First-principles data

cubic Y3PbC (Pm-3m) | PET-MAD-S 1.6 (machine-learned potential) | volume 24 Å³ per atom
orthorhombic KInSTe (Pmm2) | DFT (PBE) | density of states within about 0.2 eV of the Fermi level 0.052 states/eV per atom
Ga3AlSb4 (R3m) | DFT (PBEsol) | calculated smallest direct gap 0.178 eV
tetragonal NaMnSb (P4/nmm), ε_[110] = -2%, uniaxial | CHGNet 0.3.0 (machine-learned potential) | volume 24 Å³ per atom
cubic Zr4C3N (Pm-3m) | PET-MAD-S 1.6 (machine-learned potential) | shear modulus (Hill average) 161.6 GPa | Young's modulus (Hill average) 386.9 GPa | elastic constant C11 471.4 GPa | elastic constant C12 83.50 GPa | elastic constant C44 143.1 GPa | Poisson's ratio (Hill average) 0.197
monoclinic CuZr (Cm), +2.4% biaxial strain parallel to (100), zero out-of-plane strain | DFT (PBE) | density of states within about 0.2 eV of the Fermi level 1.020 states/eV per atom
rhombohedral LiBiO3 (lithium bismuthate) (R-3c) | HSE06+D3(BJ)-ATM | calculated smallest direct gap 1.779 eV; vs measured: LiBiO3 (Pccn): optical gap = 1.7 eV (diffuse reflectance)
trigonal Sc2Ge2Te5 (P-3m1), +1.2% biaxial strain parallel to (0001) | rev-vdW-DF2 | energy relative to the unstrained cell 1.988 meV/atom | mean in-plane stress, positive in tension 0.954 GPa
orthorhombic Ga3AlAs3Sb (Amm2) | PET-OMAD-S+D3(BJ) (machine-learned potential) | volume 23 Å³ per atom
BaSrTi2O6 (P4mm), +1.6% uniaxial strain along [110] | PET-MAD-S 1.6+D3(BJ) (machine-learned potential) | energy relative to the unstrained cell 2.705 meV/atom | uniaxial stress, positive in tension 4.382 GPa
wurtzite indium antimonide (P63mc), +2% biaxial strain parallel to (0001), zero out-of-plane strain | DFT (r2SCAN) (remark: doubtful) | energy relative to the unstrained cell 8.674 meV/atom
cubic Ba2ZrTiO6 (Fm-3m), Fm-3m starting geometry | DFT (PBEsol) | volume 14 Å³ per atom
monoclinic In2GaAlN4 (P21), under +4.5% shear between [100] and [010] | PET-MAD-S 1.6 (machine-learned potential) (remark: without LO-TO splitting) | highest zone-center phonon 716 cm⁻¹
trigonal Ir3Co7 (P3m1), +1% biaxial strain parallel to (0001), zero out-of-plane strain | DFT (PBEsol) | mean distance to the nearest neighbour 2.487 Å | shortest distance from Co to its first shell of neighbours 2.432 Å | longest distance from Co to its first shell of neighbours 2.626 Å
PbI2, sheet, -1% biaxial strain in its plane | PBE+D3(BJ) | energy relative to the unstrained cell 0.800 meV/atom | mean in-plane stress, positive in tension -0.220 N/m
rhombohedral Ca2TiGeO6 (R3) | DFT (PBE) | density 4.024 g/cm³ | mean distance to the nearest neighbour 1.986 Å | lattice constant a 5.289 Å | lattice constant c 15.16 Å | mean distance from the Ca site to its 6 nearest neighbours 2.376 Å
tetragonal HfTiO4 (hafnium titanate) (I41md), +2.25% biaxial strain parallel to (001), zero out-of-plane strain | hybrid DFT (HSE06) | calculated band gap 3.8 eV; vs measured: HfTiO4 (orthorhombic, Pbcn): optical gap = 3.42 eV (film, as deposited, indirect allowed transition, XPS Hf:Ti 0.48:0.52, optical absorption)
L10 FeNi, +1% biaxial strain parallel to (001) | DFT (r2SCAN) | magnetic moment 1.7 μB per atom; vs measured: unstrained Fe0.5Ni0.5 (alloy, Fm-3m): saturation moment per atom = 1.69 μB (experimental value quoted from Swartzendruber et al.)
cubic Na2InSn (F-43m) | DFT (PBEsol) | lowest optical phonon at the zone centre (negative if imaginary) 82.55 cm⁻¹
orthorhombic Ta2O5 (tantalum pentoxide) (Cmmm) | SCAN (remark: doubtful: it includes the strain energy of another functional's geometry) | formation energy -3.1 eV per atom; vs measured: Ta2O5 (phase not stated): formation enthalpy = -2090 kJ/mol (298 K)
delta2-molybdenum mononitride | PET-OMat-S (machine-learned potential) | shear modulus (Hill average) 133.7 GPa | Young's modulus (Hill average) 352.5 GPa | elastic constant C11 495.7 GPa | elastic constant C12 234.4 GPa | elastic constant C13 233.2 GPa | elastic constant C33 522.6 GPa; vs measured: MoN (P63mc): shear modulus = 190 GPa (ultrasonic sound velocities)
ZrRuN2 (R-3m), +1.2% shear strain between [0001] and [1-100] | BLYP | calculated band gap 0.3 eV
TaW2Mo2 (Cm) | DFT (PBE) | volume 16 Å³ per atom
rhombohedral GaAlO3 (R-3), -0.75% biaxial strain parallel to (0001) | DFT (PBEsol) | calculated smallest direct gap 3.902 eV; vs measured: GaAlO3 (alloy, R-3c): band gap = 6.45 eV (film, XPS energy-loss onset)
Hf3SiO4 (Imm2) | DFT (LDA) (remark: doubtful: it includes the strain energy of another functional's geometry) | formation energy -2.4 eV per atom
rhombohedral Ge3Si (R3m), +2.4% biaxial strain parallel to (11-20) | DFT (PBE) | energy relative to the unstrained cell 12.43 meV/atom | mean in-plane stress, positive in tension 3.402 GPa
ZrGeSi2S8 (I-4) | DFT (PBEsol) | density 3.594 g/cm³ | mean distance to the nearest neighbour 2.222 Å | lattice constant a 5.708 Å | lattice constant c 13.52 Å | mean distance from the S site to its first shell of neighbours 2.160 Å
orthorhombic Mo2SSe3 (Imm2), +2% biaxial strain parallel to (010) | DFT (LDA) | calculated band gap 0.4 eV
orthorhombic ZrHf3Si4 (Cmc21) | DFT (r2SCAN) | volume 17 Å³ per atom
monoclinic In2GaAl3N6 (Cm), ε_[010] = +0.8%, uniaxial | MACE-MPA-0 (machine-learned potential) | volume 12 Å³ per atom
cubic ZrC (zirconium carbide) (Fm-3m), at the lattice parameters of NbC | DFT (PBE) | density of states within about 0.2 eV of the Fermi level 0.134 states/eV per atom
orthorhombic HfNb3O8 (Cmmm), ε_[100] = +1.6%, uniaxial | DFT (PBEsol) | lattice constant a 6.934 Å | lattice constant b 6.923 Å | lattice constant c 5.980 Å | density 6.769 g/cm³ | mean distance to the nearest neighbour 2.039 Å | shortest distance from Nb to its first shell of neighbours 2.023 Å